{"compound": "InNbC2", "space_group": "P63mc", "system": "-3% biaxial strain in the (0001) plane", "method": "GLLB-SC", "remark": "doubtful", "average electron effective mass [m0]": 0.40}
{"compound": "YLuSe2F2", "space_group": "R-3m", "system": "+0.8% biaxial strain in the (0001) plane", "method": "HSE06@PBE", "calculated minimum direct energy gap [eV]": 3.903}
{"compound": "ScGaN2", "space_group": "R-3m", "system": "-1% biaxial strain in the (0001) plane", "method": "GLLB-SC", "calculated band gap Eg [eV]": 3.21}
{"compound": "BaSnHf2O6", "space_group": "P4/mmm", "method": "GGA-PBE", "calculated minimum direct energy gap [eV]": 3.001}
{"compound": "intermetallic AgInCuSn", "space_group": "Pm", "method": "SCAN", "DOS within ~0.2 eV of EF [states/eV per atom]": 0.340}
{"compound": "indium gallium selenide (In2GaSe3)", "system": "ultrathin sheet, -0.5% uniaxial strain along a shortest lattice vector", "method": "GGA-PBEsol", "electron affinity χ [eV]": 4.21}
{"compound": "Al2PAs", "space_group": "Ima2", "method": "RPBE", "average electron effective mass [m0]": 0.32}
{"compound": "intermetallic Ag4Cu3Al", "space_group": "Pmm2", "method": "CHGNet 0.3.0 (machine-learned potential)", "atomic volume [Å3/atom]": 15.4}
{"compound": "Mg5S3Se2", "space_group": "R3m", "method": "PET-OMat-S (machine-learned potential)", "atomic volume [Å3/atom]": 24.6}
{"compound": "cobalt nickel silicide (Co3NiSi8)", "space_group": "R-3m", "method": "GGA-PBEsol", "atomic volume [Å3/atom]": 12.6}
{"compound": "Cu2GaAlO4", "space_group": "C2/m", "system": "-0.5% biaxial strain in the (001) plane", "method": "PET-OMat-S (machine-learned potential)", "atomic volume [Å3/atom]": 10.7}
{"compound": "titanium orthosilicate (TiSiO4)", "space_group": "F-43m", "method": "BLYP", "bulk modulus B0 [GPa]": 106}
{"compound": "Ni3Cu4", "space_group": "C2/m", "system": "+0.5% uniaxial strain along [010]", "method": "GGA-PBE", "largest single-site spin moment (m_max) [μB]": 0.172}
{"compound": "Li2GeTeO6", "space_group": "R3", "system": "+2% biaxial strain in the (0001) plane, other dimensions held", "method": "PET-OMat-S (machine-learned potential)", "strain-induced change in total energy [meV atom⁻¹]": 7.415, "average in-plane normal stress (+ tensile, − compressive) [GPa]": 5.820}
{"compound": "wurtzite CdTe", "space_group": "P63mc", "method": "GGA-PBEsol", "lowest ω_opt(Γ) (< 0 if imaginary) [cm⁻¹]": 26.89}
{"compound": "Zn2SSe", "space_group": "P3m1", "method": "GGA-PBE", "direction-averaged hole mass mh (harmonic mean) [m0]": 0.321}
{"compound": "intermetallic Ag2NiSn", "space_group": "F-43m", "system": "-1% uniaxial strain along [001]", "method": "GGA-PBEsol", "density ρ [g cm⁻³]": 10.17, "mean nearest-neighbor separation [Å]": 2.752, "shortest Sn–neighbor distance in the first coordination shell [Å]": 2.752, "longest center-to-vertex distance in the Sn coordination polyhedron [Å]": 2.752, "mean strain normal to the load axis [%]": 0.476}
{"compound": "barium hafnium selenide (BaHfSe2)", "space_group": "R3m", "method": "MACE-MPA-0 (machine-learned potential)", "atomic volume [Å3/atom]": 34.8}
{"compound": "intermetallic Fe3Co8Pd", "space_group": "P2/m", "system": "+2% biaxial strain in the (010) plane, other dimensions held", "method": "GGA-PBEsol", "remark": "doubtful", "strain-induced change in total energy [meV atom⁻¹]": 12.14}
{"compound": "diamond-cubic germanium", "space_group": "Fd-3m", "method": "CHGNet 0.3.0 (machine-learned potential)", "G_Hill [GPa]": 4.31, "Hill Young's modulus EH [GPa]": 12.60, "c11 [GPa]": 61.11, "c12 [GPa]": 49.94, "c44 [GPa]": 3.62, "νH": 0.461, "lab value": "shear modulus = 53.82 GPa (cubic, 298 K), Young's modulus = 136 GPa (diamond, isotropic polycrystal average), C11 = 128.8 GPa (300 K), C12 = 48.3 GPa (diamond, 300 K), C44 = 67.1 GPa (diamond structure), Poisson's ratio = 0.27 (diamond, 300 K)"}
{"compound": "hafnium cobalt phosphide (Hf2Co12P7)", "space_group": "P-6", "system": "no spin", "method": "DFT-LDA", "calculated band gap Eg [eV]": 0.00}
{"compound": "ScIn2Ga3N6", "space_group": "P31m", "method": "DFT-LDA", "remark": "doubtful: it includes the strain energy of another functional's geometry", "formation energy [eV per atom]": -0.74}
{"compound": "CsCdFeF6", "space_group": "Imma", "method": "r2SCAN meta-GGA", "largest single-site spin moment (m_max) [μB]": 4.270}
{"compound": "α-tin", "space_group": "Fd-3m", "method": "GGA-PBEsol", "DOS at the Fermi level [states/eV per atom]": 0.065}
{"compound": "Fe", "space_group": "I4/mmm", "system": "+6.75% shear strain between [100] and [001]", "method": "MEAM (force field)", "remark": "doubtful", "strain-induced change in total energy [meV atom⁻¹]": 13.81, "shear stress τ [GPa]": 5.561}
{"compound": "hexagonal diamond Si", "space_group": "P63/mmc", "method": "GGA-PBE", "atomic volume [Å3/atom]": 20.4, "lab value": "Si (Fd-3m): volume = 20.02 Å³/atom (diffraction)"}
{"compound": "Pb3Zr2SnO9", "space_group": "P4/mmm", "system": "at 3 GPa", "method": "HSE06@PBE", "calculated minimum direct energy gap [eV]": 3.560}
{"compound": "W3MoS8", "space_group": "Pmm2", "system": "-1.5% biaxial strain in the (010) plane, other dimensions held", "method": "PBE+D3(BJ)", "direction-averaged hole mass mh (harmonic mean) [m0]": 0.710, "strain-induced change in total energy [meV atom⁻¹]": 7.920, "average in-plane normal stress (+ tensile, − compressive) [GPa]": -4.814}
{"compound": "monoclinic aluminium niobate", "space_group": "C2/m", "system": "+5.4% shear strain between [001] and [010]", "method": "MACE-MPA-0 (machine-learned potential)", "strain-induced change in total energy [meV atom⁻¹]": 7.929, "shear stress τ [GPa]": 3.839}
{"compound": "intermetallic NbWCo6", "space_group": "P-6m2", "method": "GGA-PBEsol", "DOS within ~0.2 eV of EF [states/eV per atom]": 0.948}
{"compound": "Lu2Bi2AsCl", "space_group": "P3m1", "system": "at 2 GPa", "method": "r2SCAN+D3(BJ)", "atomic volume [Å3/atom]": 26.7}
{"compound": "Mn3CoNi4", "space_group": "Cmmm", "system": "+1.6% biaxial strain in the (001) plane", "method": "PET-OMat-S (machine-learned potential)", "strain-induced change in total energy [meV atom⁻¹]": 5.306, "average in-plane normal stress (+ tensile, − compressive) [GPa]": 4.456}